First-principles data

[G₀W₀@r²SCAN with spin-orbit coupling] MnGeP2 (I-42d), on the r2SCAN structure: calculated energy band gap = 1.64 eV
[revTPSS] layered perovskite distrontium ruthenate: calculated energy band gap = 0.00 eV
[HSE06, corrected for spin-orbit coupling] monoclinic Pb4FeSb6S14 (P2_1/c): calculated energy band gap = 1.93 eV
[r²SCAN0] trigonal Rb3Sb2Br9 (P-3m1): calculated energy band gap = 3.18 eV; vs expt.: optical gap 2.48 eV (at an unstated temperature)